DFT results

compound	symmetry	case	experimental value	functional	remark	result
CuCaO2	Cmmm, #65	+3% equibiaxial strain in (010)	-	r²SCAN+D3(BJ)	-	density of states within about 0.2 eV of the Fermi energy 0.271 states/eV per atom; strain-induced change in total energy 18.13 meV/atom; mean biaxial stress (tension positive) 8.035 GPa
YTe	P63/mmc, #194	in the unit cell of ScTe	-	SCAN	doubtful	density of states within about 0.2 eV of the Fermi energy 0.359 states/eV per atom
rhombohedral CuLaO3	-	+1% equibiaxial strain in (0001)	-	r2SCAN	-	density of states within about 0.2 eV of the Fermi energy 0.262 states/eV per atom; strain-induced change in total energy 1.821 meV/atom; mean biaxial stress (tension positive) 2.765 GPa
NiPtFe3Ti	Amm2, #38	-	-	LAK	doubtful	density of states within about 0.2 eV of the Fermi energy 0.602 states/eV per atom; degree of spin polarisation around E_F -57.80 %; largest local spin magnetic moment μ_spin 2.868 μ_B
InCu2Mn6	Immm, #71	-	-	HSE06	not the ground state; doubtful	density of states within about 0.2 eV of the Fermi energy 0.312 states/eV per atom
Zr4TiHfSi4	P4/m, #83	+2% equibiaxial strain in (001)	-	WC	-	density of states within about 0.2 eV of the Fermi energy 0.898 states/eV per atom
hexagonal TaB2	-	-	-	LDA	-	density of states within about 0.2 eV of the Fermi energy 0.310 states/eV per atom; average v_F 9.209 10⁵ m/s
VNbTi2Si4	Pmmm, #47	-3% equibiaxial strain in (010)	-	r2SCAN	-	density of states within about 0.2 eV of the Fermi energy 0.426 states/eV per atom; mean biaxial stress (tension positive) -12.83 GPa
W4MoTa	C2/m, #12	-	-	N12	-	density of states within about 0.2 eV of the Fermi energy 0.415 states/eV per atom
InIrSr2O6	C2/m, #12	+1.5% (001) biaxial strain, out-of-plane dimension fixed	-	r2SCAN	-	density of states within about 0.2 eV of the Fermi energy 0.382 states/eV per atom; degree of spin polarisation around E_F -99.97 %; largest local spin magnetic moment μ_spin 1.170 μ_B; strain-induced change in total energy 5.168 meV/atom; mean biaxial stress (tension positive) 4.500 GPa
TiPt8	I4/mmm	-3% uniaxial strain along [110]	-	OFR2	-	density of states within about 0.2 eV of the Fermi energy 0.928 states/eV per atom
Cu2Ge3Se5	R-3m, #166	-	-	rev-vdW-DF2	-	density of states within about 0.2 eV of the Fermi energy 0.293 states/eV per atom
MnSrSb	P4/nmm, #129	under 4.5 GPa	-	PBEsol+SOC	-	density of states within about 0.2 eV of the Fermi energy 0.949 states/eV per atom; largest local spin magnetic moment μ_spin 3.386 μ_B; magnitude of the largest atomic orbital magnetic moment 0.044 μ_B
SeTe	C2/m, #12	+1% equibiaxial strain in (001)	-	rev-vdW-DF2	-	density of states within about 0.2 eV of the Fermi energy 0.346 states/eV per atom; average v_F 7.530 10⁵ m/s; strain-induced change in total energy 0.990 meV/atom; mean biaxial stress (tension positive) 0.473 GPa
L21 AlCo2Ti	-	-	ordered moment 0.35 μB (for Co)	WC	-	density of states within about 0.2 eV of the Fermi energy 0.468 states/eV per atom; average v_F 2.916 10⁵ m/s; degree of spin polarisation around E_F 63.30 %; largest local spin magnetic moment μ_spin 0.580 μ_B
InAg2AuSc4	R-3m, #166	-	-	PBEsol	-	density of states within about 0.2 eV of the Fermi energy 0.886 states/eV per atom; G_VRH 33.26 GPa; polycrystalline Young's modulus (Hill) 89.23 GPa; C11 150.9 GPa; C12 74.91 GPa; C13 54.86 GPa
Zr4GaSiC2	P-6m2	+2.4% biaxial strain in the (10-10) plane, other dimensions held	-	BEEF-vdW	-	density of states within about 0.2 eV of the Fermi energy 0.371 states/eV per atom
MnPdNi	C2/m	at 5 GPa	-	r2SCAN	-	density of states within about 0.2 eV of the Fermi energy 0.499 states/eV per atom; degree of spin polarisation around E_F -44.33 %; largest local spin magnetic moment μ_spin 3.870 μ_B
Y4SrTe5	R-3m, #166	-	-	LDA	doubtful	density of states within about 0.2 eV of the Fermi energy 0.422 states/eV per atom
Nb2CSe2	R-3m, #166	-	-	vdW-DF2	-	density of states within about 0.2 eV of the Fermi energy 0.234 states/eV per atom
CoTi2	I4/mcm, #140	-	-	LDA	-	density of states within about 0.2 eV of the Fermi energy 1.307 states/eV per atom
Si	Pm-3m, #221	+1.5% equibiaxial strain in (001)	-	GFN1-xTB (tight binding)	-	density of states within about 0.2 eV of the Fermi energy 0.643 states/eV per atom; average v_F 8.002 10⁵ m/s; strain-induced change in total energy 5.497 meV/atom; mean biaxial stress (tension positive) 3.402 GPa
AuMn4Ta	F-43m, #216	-	-	PBEsol	-	density of states within about 0.2 eV of the Fermi energy 1.263 states/eV per atom; degree of spin polarisation around E_F 52.04 %; largest local spin magnetic moment μ_spin 0.419 μ_B
PbCo2Mn	Fm-3m, #225	-	-	PBEsol	-	density of states within about 0.2 eV of the Fermi energy 0.378 states/eV per atom; average v_F 5.136 10⁵ m/s; degree of spin polarisation around E_F 62.68 %; largest local spin magnetic moment μ_spin 3.119 μ_B
Hf2TaSi2	P4/mbm	-	-	PBEsol+SOC	-	density of states within about 0.2 eV of the Fermi energy 0.412 states/eV per atom
PtTi4Hf2Sb	Pm, #6	-	-	SG4	-	density of states within about 0.2 eV of the Fermi energy 0.922 states/eV per atom
Ni3Cd	Pmm2	-	-	HSEsol	-	density of states within about 0.2 eV of the Fermi energy 0.300 states/eV per atom; degree of spin polarisation around E_F -15.25 %; largest local spin magnetic moment μ_spin 0.924 μ_B
GaRh2Mn	I4/mmm, #139	in the unit cell of VRh2Ga	-	r2SCAN	-	density of states within about 0.2 eV of the Fermi energy 0.779 states/eV per atom; average v_F 3.767 10⁵ m/s; degree of spin polarisation around E_F 44.87 %; largest local spin magnetic moment μ_spin 3.722 μ_B
PdSe2	Pnnm, #58	-	-	rMS-RPBEl	-	density of states within about 0.2 eV of the Fermi energy 0.474 states/eV per atom
In5Ag	P4/mmm, #123	-	-	WC	-	density of states within about 0.2 eV of the Fermi energy 0.417 states/eV per atom
Zn6La2Ca	P6/mmm, #191	+1.5% uniaxial strain parallel to [0001]	-	PBEsol	-	density of states within about 0.2 eV of the Fermi energy 0.812 states/eV per atom
BiIrTi6	Pm-3, #200	-	-	HSE06	-	density of states within about 0.2 eV of the Fermi energy 0.447 states/eV per atom; G_VRH 63.50 GPa; polycrystalline Young's modulus (Hill) 166.9 GPa; C11 268.7 GPa; C12 90.39 GPa; C44 50.46 GPa